Simulation summary

According to MACE-MPA-0 (machine-learned potential), tetragonal Ti2CO2 [I-4m2] (at a pressure of 4 GPa) (remark: doubtful: it relaxed to a cell whose proportions differ from the given one's by over 8%) has a lowest Γ-point phonon frequency excluding acoustic modes (imaginary reported as negative) of 163.6 cm⁻¹. According to LDA, rhombohedral AlAg [R-3m] (in the AlCu lattice) has a lowest Γ-point phonon frequency excluding acoustic modes (imaginary reported as negative) of 205.6 cm⁻¹. At the PBE level, 4H-SiC [P63mc] (+0.8% isotropic strain within the (0001) plane) shows a lowest Γ-point phonon frequency excluding acoustic modes (imaginary reported as negative) of 190.9 cm⁻¹ and an average high-frequency dielectric constant of 7.162. When unstrained SiC (4-layer polytype, P63mc) is measured, the electronic permittivity is 6.78 (along c, fit to measured refractive indices). At the MACE-MPA-0 (machine-learned potential) level, monoclinic Nb2TiVO8 [Cm] shows a lowest Γ-point phonon frequency excluding acoustic modes (imaginary reported as negative) of -123.5 cm⁻¹. At the MACE-MPA-0 (machine-learned potential) level, trigonal Ti2NbCN2 [P-3m1] shows a lowest Γ-point phonon frequency excluding acoustic modes (imaginary reported as negative) of 120.2 cm⁻¹. At the PET-OMAD-S (machine-learned potential) level, tetragonal perovskite BaTiO3 shows a lowest Γ-point phonon frequency excluding acoustic modes (imaginary reported as negative) of -115.0 cm⁻¹. According to r2SCAN, rhombohedral CdHgSTe [R3m] has a lowest Γ-point phonon frequency excluding acoustic modes (imaginary reported as negative) of 20.91 cm⁻¹. According to PBEsol, CuAu-ordered InGaSb2 [P-4m2] (+2% isotropic strain within the (001) plane) has a lowest Γ-point phonon frequency excluding acoustic modes (imaginary reported as negative) of 43.28 cm⁻¹. At the PET-OMat-S (machine-learned potential) level, tetragonal RbCuTiN2 [P-4m2] shows a lowest Γ-point phonon frequency excluding acoustic modes (imaginary reported as negative) of 62.74 cm⁻¹. According to SevenNet-0 (machine-learned potential), trigonal Fe2Co5Cu3 [P3m1] has a lowest Γ-point phonon frequency excluding acoustic modes (imaginary reported as negative) of 27.34 cm⁻¹. At the MACE-MPA-0 (machine-learned potential) level, orthorhombic YCuOS [Pmm2] shows a lowest Γ-point phonon frequency excluding acoustic modes (imaginary reported as negative) of 93.94 cm⁻¹. At the GFN1-xTB (tight binding) level, monoclinic Bi5Sb3Te12 [Pm] (remark: doubtful: it relaxed to a cell whose proportions differ from the given one's by over 8%) shows a lowest Γ-point phonon frequency excluding acoustic modes (imaginary reported as negative) of 19.98 cm⁻¹. According to PET-OMat-S (machine-learned potential), PdNiSn2 [Pmn21] has a lowest Γ-point phonon frequency excluding acoustic modes (imaginary reported as negative) of 72.64 cm⁻¹. At the PBE level, tetragonal InAlSb2 [P-4m2] (applied [001]–[110] shear of +4.5%) shows a lowest Γ-point phonon frequency excluding acoustic modes (imaginary reported as negative) of 48.27 cm⁻¹. According to PET-OMat-S (machine-learned potential), InBSb2 [P3m1] has a lowest Γ-point phonon frequency excluding acoustic modes (imaginary reported as negative) of 43.77 cm⁻¹. At the PET-OMAD-S (machine-learned potential) level, orthorhombic NbPtSi2 [Pmmm] shows a lowest Γ-point phonon frequency excluding acoustic modes (imaginary reported as negative) of 47.37 cm⁻¹. According to rigid-ion Morse (force field), tetragonal BaAl2TiO6 [I-42m] (remark: doubtful: it relaxed to a cell whose proportions differ from the given one's by over 8%) has a lowest Γ-point phonon frequency excluding acoustic modes (imaginary reported as negative) of -167.3 cm⁻¹. According to PET-OMat-S (machine-learned potential), wurtzite GaN (applied [1-100]–[0001] shear of +4.5%) has a lowest Γ-point phonon frequency excluding acoustic modes (imaginary reported as negative) of 137.9 cm⁻¹. According to MACE-MPA-0 (machine-learned potential), orthorhombic Mg3RuC4 [Immm] has a lowest Γ-point phonon frequency excluding acoustic modes (imaginary reported as negative) of -64.85 cm⁻¹. At the PBE level, tetragonal MnPdPtCo [P4mm] shows a lowest Γ-point phonon frequency excluding acoustic modes (imaginary reported as negative) of 96.64 cm⁻¹. At the PET-MAD-S 1.6 (machine-learned potential) level, trigonal HgZnTe2 [P3m1] shows a lowest Γ-point phonon frequency excluding acoustic modes (imaginary reported as negative) of 27.35 cm⁻¹. At the PET-OMat-S (machine-learned potential) level, rhombohedral Ta2Nb3N5 [R-3m] shows a lowest Γ-point phonon frequency excluding acoustic modes (imaginary reported as negative) of 64.08 cm⁻¹. According to PBE+D3(BJ), hexagonal Ga2TeSe [P-6m2] (-1.6% uniaxial strain parallel to [1-100]) has a lowest Γ-point phonon frequency excluding acoustic modes (imaginary reported as negative) of 20.37 cm⁻¹. According to PET-OMAD-S (machine-learned potential), orthorhombic Ta2O5 [Cmmm] (-1.5% uniaxial strain parallel to [100]) has a lowest Γ-point phonon frequency excluding acoustic modes (imaginary reported as negative) of 18.97 cm⁻¹.